crystal	space group	case	functional	remark	result	observed
BaPd₂PAs	P4mm, #99	-	r²SCAN	-	DOS near EF (about ±0.2 eV) 0.258 states/eV per atom	-
Ta₂CN	P3m1, #156	-	GGA-PBE	-	volume 14 A^3/atom	-
trigonal Te	P3121	+1% biaxial strain in the (0001) plane	r²SCAN	-	hole effective mass (harmonic mean over directions) 0.337 mₑ	unstrained Te (P3121): hole mass = 0.19 m_e (density-of-states)
Ca₃Zn₄P₄	Immm, #71	-	revPBE	-	DOS near EF (about ±0.4 eV) 0.157 states/eV per atom	-
LaYTa₂O₈	C2, #5	-0.75% biaxial strain in the (001) plane	r²SCAN	-	volume 13 A^3/atom	-
ScGdO₃	P3m1, #156	-	GGA-PBEsol	-	enthalpy of formation -3.5 eV atom⁻¹	-
In₃PSb₂	P3m1, #156	-	r²SCAN	doubtful	DOS near EF (about ±0.2 eV) 0.029 states/eV per atom	-
HfNb₅CN₅	P3m1, #156	at 4 GPa	MACE-MPA-0 (machine-learned potential)	-	volume 11 A^3/atom	-
SnBiSbSe₄	R3m, #160	-	GGA-PBEsol	-	enthalpy of formation -0.2 eV atom⁻¹	-
CuSn₅O₆	P4mm, #99	-2.4% biaxial strain in the (001) plane	rev-vdW-DF2	-	DOS near EF (about ±0.4 eV) 0.131 states/eV per atom; strain energy 12.58 meV/atom; average in-plane stress (tensile positive) -4.913 GPa	-
BaTiS₃	P3m1, #156	-	MACE-MPA-0 (machine-learned potential)	-	volume 24 A^3/atom	BaTiS3 (P63/mmc): volume = 22.92 Å³/atom (diffraction)
RbNaF2	R-3m	on the lattice of CsNaF2	GLLB-SC	-	calculated bandgap energy 11.2 eV	-
InGa₃Al₄N₈	Cm, #8	+0.5% uniaxial strain along [001]	r²SCAN	-	largest N–ligand distance in the first coordination shell 2.130 Å; mean transverse normal strain -0.126 %	-
Ga₇AlP₂As₆	R3, #146	-1.2% biaxial strain in the (0001) plane	GGA-PBEsol	-	a 9.584 Å; c-axis lattice parameter 11.98 Å; crystal density 5.368 g/cm^3; average nearest-neighbour interatomic distance 2.382 Å; minimum first-shell coordination distance d_min of As 2.415 Å; largest As–ligand distance in the first coordination shell 2.490 Å	-
WMoN₂	P3m1, #156	-	r²SCAN	-	DOS near EF (about ±0.4 eV) 0.374 states/eV per atom	-
Pb₂Si₂S₄TeSe₃	-	sheet	HSE	doubtful	electron affinity (EA) 4.2 eV	-
CoCuAl	I4mm	-	GGA-PBEsol	without LO-TO splitting	ω_max(Γ) 328 cm^-1	-
TiTaC₂	Pmmn, #59	+2.4% uniaxial strain along [100], other dimensions held	WC	-	DOS near EF (about ±0.2 eV) 0.308 states/eV per atom	-
Mg₅ZnO₆	C2/m, #12	+1.5% biaxial strain in the (010) plane	rigid-ion Morse (force field)	-	volume 10 A^3/atom	-
In₄P₃As	Cm, #8	+1% biaxial strain in the (001) plane	PBEsol+D3	-	calculated direct gap Eg,dir 0.194 eV	-
wurtzite SiGe	-	-	SCAN	-	ΔE (vs. Imm2 phase) 25.23 meV/atom	-
MgPb₃Cd₂O₆	P4mm, #99	at 3 GPa	DFT-LDA	-	hole effective mass (harmonic mean over directions) 1.062 mₑ	-
Ga₃AlAs₄	Cm, #8	+3% uniaxial strain along [001]	GGA-PBEsol	-	volume 23 A^3/atom	-
ZrTa₃Si₄	Pmm2, #25	-	GGA-PBE	-	DOS near EF (about ±0.2 eV) 0.441 states/eV per atom	-
InScAl₂Sb₄	Pmm2, #25	-	revPBE	-	volume 34 A^3/atom	-
cubic perovskite PbSnO₃	Pm3̄m, #221	at 5 GPa	GGA-PBEsol	-	volume 13 A^3/atom	PbSnO3 (Fd-3m) at ambient pressure: volume = 15.39 Å³/atom (diffraction)
GeSi₇	R3m, #160	-4.5% biaxial strain in the (0001) plane, other dimensions held	GGA-PBEsol	-	calculated bandgap energy 0.0 eV	-
NbMoRu₃Co₃	Pm, #6	-	GGA-PBE	-	DOS near EF (about ±0.2 eV) 0.909 states/eV per atom	-
Li₂TiMoO₆	R3̄, #148	-	TPSS	-	calculated bandgap energy 1.8 eV	-
Fe₃Co₃Ni₂	Pmmm, #47	-	EAM (force field)	-	wavenumber of the lowest-lying optical phonon at the Brillouin zone centre (negative if imaginary) 144.5 cm^-1	-
HfSnS₄	P3̄m1, #164	+1.6% uniaxial strain along [11-20]	r²SCAN+D3(BJ)	-	volume 23 A^3/atom	-
TiMo₃	R3̄m, #166	-	GGA-PBEsol	-	DOS near EF (about ±0.2 eV) 0.789 states/eV per atom; Fermi velocity averaged over the Fermi surface 5.402 10⁵ m/s; Hill-averaged shear modulus GH 83.99 GPa; E_VRH 225.2 GPa; elastic constant C11 353.8 GPa; elastic constant C12 166.2 GPa	-